Calculated properties

PBE+D3(BJ) predicts that Nb<sub>4</sub>Li<sub>2</sub>O<sub>11</sub> (space group C2/m, monoclinic) (at a pressure of 6 GPa) (remark: doubtful) has a hole conductivity effective mass (directional harmonic mean) of 1.955 m₀. In experiments on Ga4Na (I4/mmm), the volume is 20.17 Å³/atom (diffraction). DFT (PBE) gives Ga<sub>4</sub>Na (space group I4/mmm, tetragonal) a cell volume per atom of 20.9 Å^3/atom. In experiments on unstrained CdS (wurtzite, P63mc), the static permittivity is 8.7 (298 K, clamped). DFT (PBE) gives hawleyite (cadmium sulfide) (+0.75% (111) biaxial strain) (remark: doubtful) a static dielectric constant κ of 10.5. PET-OMat-S (machine-learned potential) gives a sheet of VS2 a mean in-plane stiffness (2D Young's modulus) of 79.47 N/m. HSE06@PBE gives calcite-type sodium nitrate (at a pressure of 8 GPa) a theoretical direct gap E<sub>g</sub>,dir of 5.604 eV. DFT (PBE) gives MnFe (space group P4/mmm, tetragonal) (remark: doubtful) a density of states N(E) averaged over approximately E<sub>F</sub> ± 0.2 eV of 1.433 states/eV per atom and a Fermi-surface average of v<sub>F</sub> of 3.270 10⁵ m/s. HSE06 hybrid DFT gives titanium dichloride (space group P-3m1, trigonal) (at a pressure of 1 GPa) a theoretical band gap E<sub>g</sub> of 0.00 eV. DFT-LDA gives Cu2NiO3 (space group P42/mmc) a formation energy per atom of -0.95 eV per atom.